SOGGA11 run on HgSnSeTe (space group No. 38), on the lattice of PbSnSeTe finished: calculated band gap = 0.00 eV
LDA run on PbMg2Se2Te (space group No. 156) finished: calculated band gap = 0.43 eV
HSE06 run on LaInHgTe3 (space group No. 63) finished: calculated band gap = 0.96 eV
PBEsol run on CoRu5Sn6 (space group No. 12) finished: calculated band gap = 0.00 eV
HSE06 run on SrBaO4 (space group C2/m) finished: calculated band gap = 4.08 eV
HSE06 run on Pb2AlTaO6 (space group No. 225) finished: calculated band gap = 3.78 eV
HSE12s run on AsSb (space group No. 186) finished: calculated band gap = 0.00 eV; vs lab value: AsSb (R3m): band gap 0 eV (metallic, no gap)
evGW0@r2SCAN run on MnNb2O6 (space group P42/mnm), on the lattice of CuNb2O6 finished: calculated band gap = 1.86 eV
r²SCAN run on PtNiCu2Al6 (space group No. 156), +1% biaxial strain in the (0001) plane, other dimensions held finished: calculated band gap = 0.00 eV
DD-RSH-CAM run on RbCdBiBr6 (space group P312) finished: calculated band gap = 5.52 eV
LAK run on pyrite-type PtBi2 finished: calculated band gap = 0.00 eV; vs lab value: band gap 0 eV (a metal, no gap)
SCAN run on In2Al4P5Sb (space group No. 156) finished: calculated band gap = 0.62 eV
HSE06 run on Zn3In2Se6 (space group R3), +2.25% uniaxial strain along [11-20], other dimensions held finished: calculated band gap = 1.86 eV
HSE06@PBE run on HfSi3O8 (space group No. 10) finished: calculated band gap = 3.74 eV
r²SCAN run on Ba2SrHf3O9 (space group P4/mmm) finished: calculated band gap = 4.21 eV
GW (G0W0 from r2SCAN) run on W2S3Te, sheet finished: calculated band gap = 2.46 eV
PBEsol run on Ba2PbBr3I3 (space group No. 190) finished: calculated band gap = 2.12 eV
OFR2 run on Pt2Ni3B2 (space group C2/m), at 4.5 GPa finished: calculated band gap = 0.00 eV
PBEsol+DMFT run on MgCu5S5Se (space group P3m1) finished: calculated band gap = 0.00 eV
HSE06 run on Cu2MoSe4 (space group No. 42) finished: calculated band gap = 1.56 eV
PBEsol run on RhPd7 (space group No. 225) finished: calculated band gap = 0.00 eV
HSE06 run on Ta2Sn2S7Se (space group No. 156), +4.5% shear strain between [11-20] and [1-100] finished: calculated band gap = 0.00 eV
PBEsol run on BaZrNi2Sb2 (space group No. 160) finished: calculated band gap = 0.00 eV
HSE06 run on RbZnCrF6 (space group P312) finished: calculated band gap = 5.46 eV
HSE06 run on Li (space group No. 139) finished: calculated band gap = 0.00 eV; vs lab value: Li (bcc, Im-3m): band gap 0 eV (a metal, no gap)
r²SCAN run on Zr2ScFe2Cu (space group I4mm), +3.6% biaxial strain in the (110) plane finished: calculated band gap = 0.00 eV
HSE06 run on Cd2Be6S5Te3 (space group P3m1) finished: calculated band gap = 0.61 eV
MS1 run on ZrPt2Sn (space group P42/mmc) finished: calculated band gap = 0.00 eV
HSE06 run on Cd2Mg6S5Te3 (space group No. 156) finished: calculated band gap = 1.37 eV
PBEsol run on InGaSb2 (space group No. 156) finished: calculated band gap = 0.00 eV; vs lab value: Ga0.5In0.5Sb (alloy, F-43m): band gap 0.34 eV
HSE06 run on AgNbN2 (space group No. 166) finished: calculated band gap = 1.66 eV
HSE06 run on CuAlSiTe4 (space group No. 82), -3% biaxial strain in the (001) plane, other dimensions held finished: calculated band gap = 1.58 eV